Simulation summary

## tetragonal MgCdZn<sub>2</sub>Te<sub>4</sub> (I-4, #82), temperature: 900, bands: hse06, carriers: holes, doping: 19
AMSET without the carriers' screening of phonons (r²SCAN's bands fitted to HSE06's, with spin-orbit coupling) results
mobility of holes at 900 K by AMSET: 15 cm²/(V s)
mobility of holes at 900 K by AMSET along the second-best axis: 15 cm²/(V s)
share of polar phonons in the pure crystal's scattering of holes at 900 K: 93 %
rate at which polar phonons scatter holes in the pure crystal at 900 K: 167.1 per ps
mobility with 10¹⁹ holes per cm³ at 900 K by AMSET: 14 cm²/(V s)
conductivity with 10¹⁹ holes per cm³ at 900 K by AMSET: 22 S/cm

## Sc3Ge (Pm-3m)
r²SCAN results
energy of formation: -0.46 eV/atom

## Sc4TiN5 (R-3m), spin-orbit: if heavy
r²SCAN results
logarithmic mean energy of the phonons that couple in r2SCAN, with any correction for spin-orbit coupling: 38.0 meV
London penetration depth without defects in r2SCAN, with any correction for spin-orbit coupling: 71 nm
coherence length without defects in r2SCAN, with any correction for spin-orbit coupling: 1740 nm
product of λ and the phonons' mean square energy in r2SCAN, with any correction for spin-orbit coupling: 766 meV²

## monoclinic ordered Zr<sub>0.5</sub>Ti<sub>0.5</sub>S<sub>3</sub>(102) surface (Pm, #6)
r²SCAN+rVV10 results
surface energy: 0.34 J/m2

## rhombohedral Sc<sub>2</sub>BiSe (R-3m, #166)
G₀W₀@r²SCAN results
lifetime of electrons at 2 eV by G0W0: 2.34 fs
inelastic mean free path of electrons at 2 eV by G0W0: 0.6 nm
inelastic mean free path of electrons at 5 eV by G0W0: 0.7 nm
lifetime of holes at 2 eV by G0W0: 8.6 fs
inelastic mean free path of holes at 2 eV by G0W0: 4.8 nm

## spinel ZnGa<sub>2</sub>O<sub>4</sub> (Fd-3m, #227)
HSE06 results
energy of formation: -1.89 eV/atom

## orthorhombic Sc<sub>5</sub>Tl<sub>2</sub>Bi<sub>2</sub> (Cmce, #64)
r²SCAN+rVV10 results
shear modulus: 36 GPa
Young's modulus: 93 GPa

## hexagonal Li<sub>4</sub>MgAu(11-20) surface (P6/mmm, #191)
r²SCAN results
work function: 3.45 eV

## HoScO3 (Pnma)
r²SCAN+rVV10 results
volume: 12.0 Å³/atom
observed: volume 12.26 Å³/atom (diffraction)

## hexagonal LuGaO<sub>3</sub> (P6<sub>3</sub>cm, #185), temperature: 300, mass of: Lu, mass: 27.0
Boltzmann equation in r²SCAN, with Lu's mass set to 27 results
mean lattice thermal conductivity at 300 K by the Boltzmann equation in r2SCAN, with one element's mass changed: 15.61 W/(m K)
lattice thermal conductivity in its best direction at 300 K by the Boltzmann equation in r2SCAN, with one element's mass changed: 16.31 W/(m K)
lattice thermal conductivity in its worst direction at 300 K by the Boltzmann equation in r2SCAN, with one element's mass changed: 15.26 W/(m K)
ratio of the best direction's lattice thermal conductivity to the worst's at 300 K by the Boltzmann equation in r2SCAN, with one element's mass changed: 1.07
mean lattice thermal conductivity with one isotope of each element at 300 K by the Boltzmann equation in r2SCAN, with one element's mass changed: 15.94 W/(m K)
mean width of the phonons, as a share of their frequency, at 300 K by the Boltzmann equation in r2SCAN, with one element's mass changed: 1.57 %

## tetragonal Na<sub>2</sub>MgSnS<sub>4</sub> (I-4, #82)
HSE06 results
theoretical least direct gap: 3.49 eV
theoretical band gap with spin-orbit coupling: 3.49 eV

## TbNi2Si2 (I4/mmm), (112) surface, no spin
r²SCAN results
work function: 4.30 eV

## tetragonal AuTl<sub>8</sub>(310) surface (I4/mmm, #139)
PBEsol results
surface energy: 0.35 J/m2

## Tm2Te3 (Fddd)
HSE06 results
remark: 4f levels left out
theoretical band gap: 1.09 eV

## trigonal BaMg<sub>2</sub>P<sub>2</sub> (P-3m1, #164)
full matrix elements in PBEsol, on HSE06's bands results
electron mobility from full matrix elements: 79 cm²/(V s)
hole mobility from full matrix elements: 43 cm²/(V s)

## tetragonal Zr<sub>2</sub>Pd<sub>2</sub>In (P4/mbm, #127)
r²SCAN results
net moment: 0.00 μB/atom

## Zr2GeAs3 (P-4m2)
r²SCAN results
volume: 19.1 Å³/atom

## monoclinic Mg<sub>2</sub>C<sub>3</sub> (C2/m, #12)
r²SCAN results
net moment: 0.00 μB/atom

## antiperovskite Ti3InC (Pm-3m), (310) surface
r²SCAN results
surface energy: 2.35 J/m2

## orthorhombic CaNiGe<sub>2</sub> (Cmcm, #63)
r²SCAN results
resistivity at 300 K of a square wire 8 nm wide in r2SCAN, with any correction for spin-orbit coupling: 28.0 μΩ cm
Drude lifetime of the electrons at 300 K in r2SCAN, with any correction for spin-orbit coupling: 9.4 fs
phonon-limited resistivity at 77 K by Ziman's formula in r2SCAN, with any correction for spin-orbit coupling: 3.80 μΩ cm
plasma energy in r2SCAN, with any correction for spin-orbit coupling: 4.88 eV
rise of the phonon-limited resistivity with temperature at 300 K in r2SCAN, with any correction for spin-orbit coupling: 0.356 % per K
ratio of the highest to the lowest resistivity by direction in r2SCAN, with any correction for spin-orbit coupling: 2.06

## cubic ordered W<sub>0.25</sub>Mo<sub>0.75</sub> (Fm-3m, #225)
r²SCAN results
shear modulus: 137 GPa
Young's modulus: 354 GPa

## Rb2C2O4 (Pbam)
r²SCAN results
energy of formation: -1.66 eV/atom

## PrPd4Ag (P4/mmm), spin-orbit: if heavy
phonons alone in r²SCAN, at 300 K results
phonon-limited resistivity at 300 K: 20.23 μΩ cm
mean free path of electrons at 300 K in r2SCAN, with any correction for spin-orbit coupling: 12.5 nm

## rhombohedral BiAs (R3m, #160)
r²SCAN+rVV10, quasi-harmonic to first order results
mean linear thermal expansion from 300 to 1000 K by r2SCAN: 10.7 10⁻⁶/K
thermal pressure coefficient at 300 K by r2SCAN: 1.24 MPa/K
mean Grüneisen parameter at 300 K by r2SCAN with dispersion forces: 0.858
mean linear thermal expansion at 300 K by r2SCAN: 10.5 10⁻⁶/K